- scheelite HfGeO4: DD-RSH-CAM with spin-orbit coupling theoretical band gap 7.5 eV
- LuSe2 in C2/m: HSE06 theoretical band gap 1.6 eV
- Mg2InPN4 in Pmn2_1: HSE06 theoretical band gap 3.2 eV
- 1T-GeS2 in P-3m1: HSE06+D3 theoretical band gap 1.5 eV [measured: GeS2 (phase not stated): band gap 3.4 eV]
- BaY2NiO5 in Immm: HSE06 theoretical band gap 3.6 eV [measured: band gap 2.3 eV (photoemission and inverse photoemission)]
- defect chalcopyrite ZnIn2Te4: HSE06 theoretical band gap 1.7 eV [measured: band gap 1.4 eV (roughly, a direct gap, at an unstated temperature, by optical absorption)]
- Li2SiS3 in Cmc2_1: HSE06+D3 theoretical band gap 4.2 eV
- Mg7Ag2 in C2/m: r2SCAN theoretical band gap 0.0 eV
- Sn3WO6 in C2/c: HSE06 theoretical band gap 2.7 eV
- RbNbCl6 in C2/c: r2SCAN+rVV10 theoretical band gap 2.5 eV
- La3SbSe2 in Immm: PBEsol theoretical band gap 0.0 eV
- chalcopyrite BeGeAs2: r2SCAN+rVV10 theoretical band gap 0.9 eV
- Nb4MoMn in P4/mmm: r2SCAN theoretical band gap 0.0 eV
- MgB4 in Pnma: HSE06 theoretical band gap 0.7 eV
- CuMg2InSe4 in I-42m: DD-r2SCANH with spin-orbit coupling theoretical band gap 2.1 eV
- AgMg2GaS4 in I-42m: HSE06 theoretical band gap 3.3 eV
- Rh2O3(II)-type Fe2O3: r2SCAN+U theoretical band gap 2.1 eV [measured: Fe2O3 (hematite, R-3c): band gap 2.2 eV (direct)]
- Ga3AlN4 in Pm: DD-r2SCANH with spin-orbit coupling theoretical band gap 4.3 eV [measured: Al0.25Ga0.75N (alloy): optical gap 4.2 eV (film, nanostructure, 10 K, approximate absorption edge, waveguide layer in GaN quantum dot heterostructure, photoluminescence excitation)]
- VPd2Cu in I4/mmm: r2SCAN theoretical band gap 0.0 eV
- CaZn2P2 in P-3m1: r2SCAN theoretical band gap 1.1 eV
- ordered Sr0.5Ca0.5P in P-62m: DD-RSH-CAM with spin-orbit coupling theoretical band gap 1.1 eV
- KGaSb4 in Pnma: HSE06 theoretical band gap 0.8 eV
- ordered Hg0.2Cd0.8S in R3m: evGW0 theoretical band gap 1.7 eV
- YCuIn2 in I4/mmm: PBEsol theoretical band gap 0.0 eV
- LiSrSb in Pnma: evGW0 theoretical band gap 1.7 eV
- Ba2Mn2Sb2O in P6_3/mmc: HSE06 theoretical band gap 1.3 eV [measured: band gap 0.61 eV (single crystal, transport gap)]
- HgZr2O5 in Cmcm: HSE06 theoretical band gap 3.5 eV
- AgRhS2 in P2_1/m: HSE06 theoretical band gap 1.6 eV
- NiVF6 in R-3: HSE06 theoretical band gap 3.3 eV
- PbY2Te4 in P2/m: HSE06 theoretical band gap 1.8 eV
- Nb2RuAl3 in P63/mmc: r2SCAN theoretical band gap 0.0 eV
- alpha-NaAlO2: GW (G0W0 from r2SCAN) theoretical band gap 8.5 eV